## K3Na3Ge4O (space group P63mc)
r2SCAN meta-GGA results
calculated direct band gap: 1.11 eV

## Al2HfO5 (space group Cmcm, no. 63)
HSE06 hybrid DFT results
calculated direct band gap: 6.82 eV

## LiZnAsO4 (space group I-4, no. 82)
HSE06 hybrid DFT results
calculated direct band gap: 5.48 eV
calculated band gap including spin-orbit coupling: 5.19 eV

## CaSnTe2 (space group Cmcm, no. 63)
HSE06+D3 results
calculated direct band gap: 0.30 eV
calculated band gap including spin-orbit coupling: 0.17 eV
density: 5.71 g/cm³
decomposition energy ΔE_d (compound minus competing phases): 68 meV/atom

## ordered W0.75Mo0.25S2 (space group P-6m2, no. 187)
HSE06+D3 results
calculated direct band gap: 2.01 eV
calculated band gap including spin-orbit coupling: 1.19 eV
density: 7.48 g/cm³
decomposition energy ΔE_d (compound minus competing phases): 0 meV/atom
measured: W0.75Mo0.25S2 (alloy, P63/mmc): band gap = 2.27 eV (1 layer, 300 K, scanning tunnelling spectroscopy), optical gap = 1.9 eV (1 layer, reflectance contrast at room temperature)

## Sr3Al2N4 (space group Pnna)
HSE06 hybrid DFT results
calculated direct band gap: 3.09 eV

## HfAs2O7 (space group P212121, no. 19)
HSE06 hybrid DFT results
calculated direct band gap: 6.02 eV

## Ra7Ba25O32 (space group R-3m, no. 166)
HSE06 hybrid DFT results
calculated direct band gap: 3.23 eV
calculated band gap including spin-orbit coupling: 3.12 eV

## Y2Cu2O5 (space group Pna21, no. 33)
HSE06 hybrid DFT results
calculated direct band gap: 3.63 eV
density: 5.43 g/cm³
decomposition energy ΔE_d (compound minus competing phases): 3 meV/atom

## TeO2 (space group P41212, no. 92)
r2SCAN+rVV10 results
calculated direct band gap: 3.61 eV
measured: TeO2 (alpha-TeO2 (paratellurite), P41212): smallest direct gap = 3.79 eV (powder, diffuse reflectance spectroscopy)

## ordered Ga0.5Al1.5O3 (space group R-3c, no. 167)
PBE0 results
calculated direct band gap: 7.77 eV
density: 4.68 g/cm³
decomposition energy ΔE_d (compound minus competing phases): 17 meV/atom
measured: Ga0.5Al1.5O3 (alloy, R-3c): band gap = 7.88 eV (film, XPS energy-loss onset)

## Be4ZrN4 (space group Cmcm, no. 63)
HSE06 hybrid DFT results
calculated direct band gap: 3.86 eV

## Ca7Si2As2 (space group Fd-3m, no. 227)
HSE06 hybrid DFT results
calculated direct band gap: 1.02 eV
calculated band gap including spin-orbit coupling: 1.01 eV

## Dion–Jacobson CsBa2Ta3O10
HSE06 hybrid DFT results
calculated direct band gap: 3.81 eV

## BeSi4O9 (space group C2)
HSEsol results
calculated direct band gap: 7.40 eV
density: 2.68 g/cm³
decomposition energy ΔE_d (compound minus competing phases): 23 meV/atom

## In(SeO4)(OH) (space group P212121, no. 19)
HSE06+D3 results
calculated direct band gap: 4.71 eV
calculated band gap including spin-orbit coupling: 4.65 eV
density: 4.66 g/cm³
decomposition energy ΔE_d (compound minus competing phases): -25 meV/atom

## LiBa2CaLaSi2N6 (space group Cc, no. 9)
r2SCANh results
calculated direct band gap: 3.12 eV
calculated band gap including spin-orbit coupling: 3.06 eV
density: 5.12 g/cm³
decomposition energy ΔE_d (compound minus competing phases): 56 meV/atom

## CaLu2ZrSeS5 (space group Cm, no. 8)
r2SCAN meta-GGA results
calculated direct band gap: 2.12 eV

## Rb3Zr2I7 (space group Pmma, no. 51)
HSE06 hybrid DFT results
calculated direct band gap: 1.22 eV

## Ti2Co2Sb2H (space group P-42m, no. 111), no spin
r2SCAN+rVV10 results
calculated direct band gap: 1.22 eV

## KTP-type KSnO(AsO4)
HSE06 hybrid DFT results
calculated direct band gap: 4.27 eV

## Ba2Si2Te (space group I-42d)
HSE06 hybrid DFT results
calculated direct band gap: 1.67 eV
calculated band gap including spin-orbit coupling: 1.63 eV

## SnCN2 (space group R-3m)
HSE06 hybrid DFT results
calculated direct band gap: 2.27 eV

## K3NaSn2O6 (space group C2/m, no. 12)
HSE06 hybrid DFT results
calculated direct band gap: 4.51 eV
calculated band gap including spin-orbit coupling: 4.34 eV

## Li14MnO8H (space group Cm, no. 8)
HSE06 hybrid DFT results
calculated direct band gap: 3.72 eV

## orthorhombic GeS (space group Pnma)
HSE06 hybrid DFT results
calculated direct band gap: 1.69 eV
calculated band gap including spin-orbit coupling: 1.69 eV
density: 3.97 g/cm³
decomposition energy ΔE_d (compound minus competing phases): 65 meV/atom
measured: smallest direct gap = 1.6 eV (single crystal, room-temperature absorption), band gap = 1.6 eV, density = 4.24 g/cm³ (single crystal, 298 K)

## TlSbSi2Se6 (space group P-1, no. 2)
HSE06 hybrid DFT results
calculated direct band gap: 2.59 eV
calculated band gap including spin-orbit coupling: 2.47 eV

## HgGaS2Cl (space group I-4, no. 82)
HSE06 hybrid DFT results
calculated direct band gap: 2.49 eV

## Be2OS (space group I-42d, no. 122)
HSE06 hybrid DFT results
calculated direct band gap: 4.75 eV

## CuGa2O2(PO4) (space group C2, no. 5)
HSE06 hybrid DFT results
calculated direct band gap: 3.59 eV
calculated band gap including spin-orbit coupling: 3.33 eV
density: 3.79 g/cm³
decomposition energy ΔE_d (compound minus competing phases): 74 meV/atom

## Tl2Ba3O6 (space group I4/mmm, no. 139)
HSE06 hybrid DFT results
calculated direct band gap: 1.41 eV
calculated band gap including spin-orbit coupling: 0.06 eV

## LuYCl6 (space group Fdd2, no. 43)
HSE06 hybrid DFT results
calculated direct band gap: 6.29 eV